Computed values

| crystal | space group | case | method | volume [Å³/atom] | experimental value |
|---|---|---|---|---|---|
| Hf$_2$SrBaO$_6$ | Pmm2, no. 25 | at 3 GPa | DFT (PBEsol) | 13.8 | - |
| ordered Ta$_{0.5}$Nb$_{0.5}$P | Imm2, no. 44 | - | DFT (PBE) | 16.0 | - |
| Zr2Ga | I4/mcm | - | DFT (PBEsol) | 19.7 | volume = 20.39 Å³/atom (diffraction) |
| tantalum diphosphide (TaP$_2$) | C2/m, no. 12 | - | SevenNet-0 (machine-learned potential) | 16.2 | - |
| GaIn$_2$Sb$_3$ | Imm2, no. 44 | ε_[010] = +1.6%, uniaxial | DFT (r2SCAN) | 33.0 | - |
| CdZn3SSe3 | R3m | +1% uniaxial strain along [1-100] | DFT (LDA) | 22.3 | - |
| TiZrSiGe | Pm, no. 6 | at 3 GPa | MACE-MPA-0 (machine-learned potential) | 16.6 | - |
| TiSiO4 | C2 | +2% biaxial strain in the (010) plane | DFT (PBEsol) | 15.6 | - |
| BiCuAg$_2$ | Pmm2, no. 25 | - | SevenNet-l3i5 (machine-learned potential) | 19.8 | - |
| Na$_2$KSbBr$_6$ | P4/m, no. 83 | - | PBE+D3(BJ) | 36.0 | - |
| Zn$_3$SeTe$_2$ | I$\bar{4}$m2, no. 119 | - | PBEsol+D3 | 25.2 | - |
| gallium(III) nitride (GaN) | - | - | DFT (PBEsol) | 11.4 | volume = 11.52 Å³/atom (diffraction) |
| Fe$_5$Sc$_2$C$_4$ | Pbam, no. 55 | - | DFT (PBE) | 9.6 | - |
| chalcopyrite SnBeAs$_2$ | - | - | DFT (PBEsol) | 21.9 | - |
| WMo3N4 | P-3m1 | -2% biaxial strain in the (0001) plane | PET-OMAD-S (machine-learned potential) | 9.6 | - |
| Cd$_3$SeTe$_2$ | P3m1, no. 156 | - | rSCAN | 32.9 | - |
| TiMg$_2$SiO$_6$ | R3, no. 146 | ε_[11$\bar{2}$0] = +1.2%, uniaxial | rigid-ion Morse (force field) | 9.6 | - |
| GaIn$_3$SbAs$_3$ | Pmm2, no. 25 | -1% isotropic strain within the (001) plane | DFT (LDA) | 27.7 | - |
| Zr2Rh | I4/mcm | - | DFT (r2SCAN) | 19.9 | - |
| HgMg$_3$Se$_2$Te$_2$ | Pmmm, no. 47 | - | MS2 | 24.0 | - |
| In$_3$PAsSb | Imm2, no. 44 | -0.75% isotropic strain within the (001) plane | AM05 | 29.3 | - |
| GaInS$_3$ | R32, no. 155 | -0.8% isotropic strain within the (0001) plane | DFT (PBEsol) | 19.7 | - |
| anatase titania | - | -2% isotropic strain within the (110) plane | RPBE | 11.7 | unstrained TiO2 (I41/amd): volume = 11.36 Å³/atom (diffraction) |
| cubic KCdF3 | Pm-3m | - | PET-OMat-S (machine-learned potential) | 17.9 | KCdF3 (Pnma): volume = 16.13 Å³/atom (diffraction) |